Calculated properties

We ran PET-MAD-S 1.6 (machine-learned potential) on Sr2CaLaIr (P4/mmm) and found that its energy of formation is -0.26 eV/atom.

We ran r2SCAN meta-GGA on ordered Sr0.5Ca0.5O (P4/mmm) (on the lattice of CaCdO2) and found that its lowest optical phonon at the zone centre (negative if imaginary) is 139.8 cm⁻¹.

When TiCuGeSi (P4/nmm) is calculated with MS-B86bl, the calculated band gap is 0.00 eV.

When Ca3ZnO4 (Pm) is calculated with MACE-MPA-0 (machine-learned potential), the shear modulus (Hill average) is 31.46 GPa, the Young's modulus (Hill average) is 83.41 GPa, the Poisson's ratio (Hill average) is 0.326, the longitudinal speed of sound in a polycrystal is 6.066 km/s, the transverse speed of sound in a polycrystal is 3.085 km/s and the elastic Debye temperature is 411.3 K.

We ran PET-OMat-S (machine-learned potential) on BaMnSO (P21/m) and found that its bulk modulus is 51 GPa.

We ran HSE03 on Ba2FeO2F2 (I4/mmm) (on the lattice of Sr2FeO2F2) (remark: without LO-TO splitting) and found that its top optical phonon is 464 cm-1.

We ran DFT (PBEsol) on Ba2AuAs (R-3m) (remark: doubtful) and found that its mean electronic relative permittivity is 13.14 and its long-wavelength refractive index (mean over directions) is 3.626.

When LiCd2InSe4 (I-42m) is calculated with HSE06 hybrid DFT, the density is 4.969 g/cm³, the mean distance to the nearest neighbour is 2.594 Å, the lattice constant a is 6.078 Å, the lattice constant c is 11.99 Å and the mean distance from Se to its 4 nearest neighbours is 2.620 Å.

We ran r2SCAN meta-GGA on Sc2GeMoO8 (I-4) and found that its calculated band gap is 2.57 eV.

When MoN2F4 (P-1) (+1.6% uniaxial strain along [100], other dimensions held) is calculated with r2SCAN+rVV10, the net moment is 0.29 μB/atom.

We ran optPBE-vdW on HfZrSe2Te2 (Cm) (-1.5% biaxial strain in the (100) plane) and found that its volume is 28.6 Å³/atom.

When CdPb2S3 (Immm) (-1.6% biaxial strain in the (001) plane) is calculated with r2SCAN meta-GGA (remark: without LO-TO splitting), the top optical phonon is 237 cm-1.

When ScYN2 (P-3m1) is calculated with r2SCAN meta-GGA (remark: without LO-TO splitting), the top optical phonon is 617 cm-1.

When Zr2Ta2SiGe (Cmcm) is calculated with GAM, the volume is 18.0 Å³/atom.

We ran BEEF-vdW on VTaCB (P-6m2) and found that its density of states within about 0.2 eV of the Fermi level is 0.352 states/eV per atom, its mean Fermi velocity is 4.152 10⁵ m/s, its Drude plasma energy (mean over directions) is 3.787 eV, its Drude plasma energy (in the basal plane) is 3.075 eV, its Drude plasma energy (along c) is 4.910 eV and its resistivity times mean free path, ρλ (mean over directions) is 15.84 10⁻¹⁶ Ω m².

We ran DD-r2SCANH on OsSbS (P21/c) and found that its calculated smallest direct gap is 1.793 eV. When it is measured, the band gap is 1.2 eV (powder, 300 K, handbook value).